Crystal & System & Functional & Hole mass (harmonic mean over directions) [m_e] & Energy relative to the unstrained cell [meV/atom] & Uniaxial stress, positive in tension [GPa] & experiment \\
\hline
chalcopyrite CuGaS₂ & -3% uniaxial deformation along [110] & DFT (PBEsol) & 0.332 & 5.510 & -3.088 & unstrained CuGaS2 (I-42d): hole mass = 0.69 m_e (single crystal, Hall-effect analysis) \\